First-principles data

We ran PET-OMat-S+D3(BJ) (machine-learned potential) on Mg$_{2}$CaHgO$_{4}$ in R3m, No. 160 (at 10 gigapascals) and found that its atomic volume is 11.0 A^3/atom.
When NiAs-type aluminium arsenide in P6$_{3}$/mmc, No. 194 is calculated with PET-OMAD-S (machine-learned potential), the atomic volume is 18.0 A^3/atom. Experiment gives AlAs (F-43m) a volume of 22.67 Å³/atom (diffraction).
When BiInTa$_{2}$Se$_{8}$ in P2, No. 3 (at 0.5 gigapascals) is calculated with optB88-vdW, the atomic volume is 26.2 A^3/atom.
We ran MACE-MPA-0 (machine-learned potential) on B2 LaMg in Pm$\bar{3}$m, No. 221 and found that its atomic volume is 31.2 A^3/atom. Measurements on it find a volume of 31.17 Å³/atom (diffraction).
When LuScTa$_{2}$Se$_{8}$ in Cm, No. 8 is calculated with MACE-MPA-0+D3(BJ) (machine-learned potential), the atomic volume is 25.2 A^3/atom.
When indium(II) sulfide in R3m, No. 160 is calculated with r2SCAN+D3(BJ), the atomic volume is 26.4 A^3/atom. Experimentally, InS (Pnnm) has a volume of 23.29 Å³/atom (diffraction).
We ran PET-OMAD-S (machine-learned potential) on SnSb$_{2}$Te$_{4}$ in I$\bar{4}$m2, No. 119 and found that its atomic volume is 32.2 A^3/atom. As measured, SnSb2Te4 (R-3m) has a volume of 31.94 Å³/atom (diffraction).
When PtNi$_{3}$Si$_{4}$ in Pm, No. 6 is calculated with GFN1-xTB (tight binding) (remark: doubtful: it relaxed to a cell whose proportions differ from the given one's by over 8%), the atomic volume is 14.5 A^3/atom.
We ran PBE on bismuth antimonide in R3m, No. 160 and found that its atomic volume is 34.4 A^3/atom.
When Ru$_{2}$Ni in P4/nmm, No. 129 is calculated with PET-MAD-S 1.6 (machine-learned potential), the atomic volume is 12.5 A^3/atom.
We ran PET-OMat-S (machine-learned potential) on ZrNbMo2N4 in P2/m and found that its atomic volume is 10.9 A^3/atom.
When HfPdS4 in P2/m is calculated with LDA, the atomic volume is 18.7 A^3/atom.
We ran PBE+U on NaMn$_{3}$Fe$_{2}$O$_{8}$ in R3m, No. 160 and found that its atomic volume is 11.5 A^3/atom.
When MoGeSi in I4mm, No. 107 (biaxially strained by -2% in the (001) plane) is calculated with PET-MAD-S 1.6 (machine-learned potential), the atomic volume is 13.7 A^3/atom.
We ran AM05 on stishovite (silicon(IV) oxide) and found that its atomic volume is 7.9 A^3/atom. In experiments on SiO2 (P42/mnm), the volume is 7.77 Å³/atom (diffraction).
When WTiSe3Te in P3m1 is calculated with rev-vdW-DF2, the atomic volume is 22.3 A^3/atom.
When TaNbO$_{5}$ in Cmcm, No. 63 is calculated with MACE-MPA-0 (machine-learned potential), the atomic volume is 19.3 A^3/atom.
We ran PET-MAD-S 1.6 (machine-learned potential) on TlNaSn$_{2}$I$_{6}$ in P4/mmm, No. 123 and found that its atomic volume is 46.8 A^3/atom.
We ran PBE on cubic indium mononitride (biaxially strained by -1.6% in the (001) plane) and found that its atomic volume is 16.1 A^3/atom. As measured, unstrained InN (P63mc) has a volume of 15.39 Å³/atom (diffraction).
We ran PBEsol on Ge2Sb2Te5 in Cm and found that its atomic volume is 29.9 A^3/atom.
We ran revPBE on Ti$_{4}$Si$_{3}$Ge in P2/m, No. 10 (biaxially strained by -1.2% in the (001) plane) and found that its atomic volume is 15.2 A^3/atom.
We ran MACE-MPA-0 (machine-learned potential) on MgZn$_{4}$O$_{5}$ in R3m, No. 160 (biaxially strained by +1% in the (10$\bar{1}$0) plane) and found that its atomic volume is 12.5 A^3/atom.
When In2PAs in Pmn21 is calculated with GFN1-xTB (tight binding), the atomic volume is 27.2 A^3/atom.
When NiW$_{2}$ in Fm$\bar{3}$m, No. 225 is calculated with PBEsol, the atomic volume is 15.5 A^3/atom.